DFT results

HSE06 run on MgRh4Se8 (No. 216), (001)-oriented surface, 15.6 Å film finished: electronic density of states near the Fermi level (within about 0.2 eV) = 0.405 states/eV per atom
rev-vdW-DF2 run on LaIr2SnSb (No. 129) finished: electronic density of states near the Fermi level (within about 0.2 eV) = 0.607 states/eV per atom
PBEsol run on RhPdZnGa (No. 99) finished: electronic density of states near the Fermi level (within about 0.2 eV) = 0.326 states/eV per atom, Fermi-surface average of vF = 5.842 10⁵ m/s, VRH shear modulus G = 53.07 GPa, Young's modulus E in the Hill approximation = 145.5 GPa, single-crystal elastic constant C11 = 216.7 GPa, single-crystal elastic constant C12 = 181.4 GPa
MS-PBEl run on ZrNbMn2 (No. 225), (110)-oriented surface, 8.7 Å film finished: electronic density of states near the Fermi level (within about 0.2 eV) = 0.960 states/eV per atom, spin polarisation near the Fermi level = -19.27 %, largest atomic spin magnetic moment = 3.246 Bohr magnetons
r2SCAN run on Ba2SrCa (No. 99), (110)-oriented surface, 16.9 Å film finished: electronic density of states near the Fermi level (within about 0.2 eV) = 1.436 states/eV per atom
optPBE-vdW run on ScTiCo2 (Fm-3m), (110) surface, 6.4 Å film (remark: doubtful) finished: electronic density of states near the Fermi level (within about 0.2 eV) = 0.835 states/eV per atom
LDA run on Fe2PdNi6 (No. 12), (001)-oriented surface, 14.3 Å film finished: electronic density of states near the Fermi level (within about 0.2 eV) = 1.268 states/eV per atom, spin polarisation near the Fermi level = -71.26 %, largest atomic spin magnetic moment = 2.846 Bohr magnetons
HSE06 run on YScIrZn, (110) thin film, about 10 Å thick, with Lu for the outermost Sc finished: electronic density of states near the Fermi level (within about 0.2 eV) = 0.600 states/eV per atom
HSE06 run on Mg5Y (R32), (10-10) surface, 9.6 Å film finished: electronic density of states near the Fermi level (within about 0.2 eV) = 0.614 states/eV per atom
LDA run on tellurium (No. 221), (001)-oriented surface, 6.5 Å film (remark: doubtful) finished: electronic density of states near the Fermi level (within about 0.2 eV) = 0.700 states/eV per atom
PBEsol run on Ti3WRu2 (No. 123) finished: electronic density of states near the Fermi level (within about 0.2 eV) = 0.569 states/eV per atom, VRH shear modulus G = 100.6 GPa, Young's modulus E in the Hill approximation = 262.7 GPa, single-crystal elastic constant C11 = 375.4 GPa, single-crystal elastic constant C12 = 160.2 GPa, single-crystal elastic constant C13 = 144.3 GPa
PBEsol run on IrRh4In5 (No. 123), (110)-oriented surface, 8.8 Å film finished: electronic density of states near the Fermi level (within about 0.2 eV) = 0.572 states/eV per atom
PBEsol run on TaNb2Si2 (P4/mbm) finished: electronic density of states near the Fermi level (within about 0.2 eV) = 0.615 states/eV per atom, VRH shear modulus G = 125.2 GPa, Young's modulus E in the Hill approximation = 313.8 GPa, single-crystal elastic constant C11 = 380.0 GPa, single-crystal elastic constant C12 = 145.8 GPa, single-crystal elastic constant C13 = 137.8 GPa
PBEsol+SOC run on SrCaPtAl (No. 160), (11-20)-oriented surface, 12.9 Å film finished: electronic density of states near the Fermi level (within about 0.2 eV) = 0.780 states/eV per atom
PBEsol run on vanadium, (0001) thin film, about 11 Å thick, with Nb for the outermost V finished: electronic density of states near the Fermi level (within about 0.2 eV) = 1.569 states/eV per atom
HSEsol run on Au4Cu5Zn (No. 12), (110)-oriented surface, 11.2 Å film finished: electronic density of states near the Fermi level (within about 0.2 eV) = 0.251 states/eV per atom
HSE06 run on NiPt (No. 141) finished: electronic density of states near the Fermi level (within about 0.2 eV) = 0.556 states/eV per atom, spin polarisation near the Fermi level = -50.22 %, largest atomic spin magnetic moment = 1.015 Bohr magnetons [experiment: Ni0.5Pt0.5 (alloy, Fm-3m): ordered moment 0.28 μB (for Ni, magnetic diffuse neutron scattering)]
r²SCAN+rVV10 run on HfZr2Rh2NiAl3 (No. 38) finished: electronic density of states near the Fermi level (within about 0.2 eV) = 0.478 states/eV per atom
rev-vdW-DF2 run on Hf4GeC2P (No. 187) finished: electronic density of states near the Fermi level (within about 0.2 eV) = 0.300 states/eV per atom
HSE06 run on Nb4AlB (No. 124), (101)-oriented surface, 3.9 Å film finished: electronic density of states near the Fermi level (within about 0.2 eV) = 0.542 states/eV per atom
PBEsol run on Au2Ag3, (0001) film, about 12 Å thick ({111} on the underlying cubic axes), with Cu for the outermost Ag finished: electronic density of states near the Fermi level (within about 0.2 eV) = 0.313 states/eV per atom
HSE06 run on BaZnIn (No. 12), (010)-oriented surface, 5.0 Å film finished: electronic density of states near the Fermi level (within about 0.2 eV) = 0.665 states/eV per atom
PBEsol run on Y3Ir (No. 62), (010)-oriented surface, 13.8 Å film finished: electronic density of states near the Fermi level (within about 0.2 eV) = 1.224 states/eV per atom
HISS run on Mg5HfAu6 (No. 12), (100)-oriented surface, 7.0 Å film finished: electronic density of states near the Fermi level (within about 0.2 eV) = 0.351 states/eV per atom
PBEsol run on UCu2Si2 (No. 139), (100)-oriented surface, 5.8 Å film finished: electronic density of states near the Fermi level (within about 0.2 eV) = 1.574 states/eV per atom, spin polarisation near the Fermi level = 61.06 %
r²SCAN+rVV10 run on MgSc2Fe (No. 123), (110)-oriented surface, 4.4 Å film finished: electronic density of states near the Fermi level (within about 0.2 eV) = 1.208 states/eV per atom, spin polarisation near the Fermi level = -36.73 %, largest atomic spin magnetic moment = 2.498 Bohr magnetons
HSE06 run on Cu5Al2Si (No. 139) finished: electronic density of states near the Fermi level (within about 0.2 eV) = 0.230 states/eV per atom
HSEsol run on PtCu6 (No. 148), (11-20)-oriented surface, 10.2 Å film finished: electronic density of states near the Fermi level (within about 0.2 eV) = 0.258 states/eV per atom
rev-vdW-DF2 run on ZrCrB (No. 129), (001)-oriented surface, 6.7 Å film finished: electronic density of states near the Fermi level (within about 0.2 eV) = 0.913 states/eV per atom
PBEsol run on Mn2FeGe (F-43m), (110) surface, 6.0 Å film (remark: doubtful) finished: electronic density of states near the Fermi level (within about 0.2 eV) = 1.083 states/eV per atom, spin polarisation near the Fermi level = 10.89 %, largest atomic spin magnetic moment = 3.001 Bohr magnetons
rev-vdW-DF2 run on Nb4AlGeC2 (No. 187), (11-20)-oriented surface, 4.7 Å film (remark: doubtful) finished: electronic density of states near the Fermi level (within about 0.2 eV) = 0.447 states/eV per atom
v2-sregTM run on CaFePN (No. 129) finished: electronic density of states near the Fermi level (within about 0.2 eV) = 0.290 states/eV per atom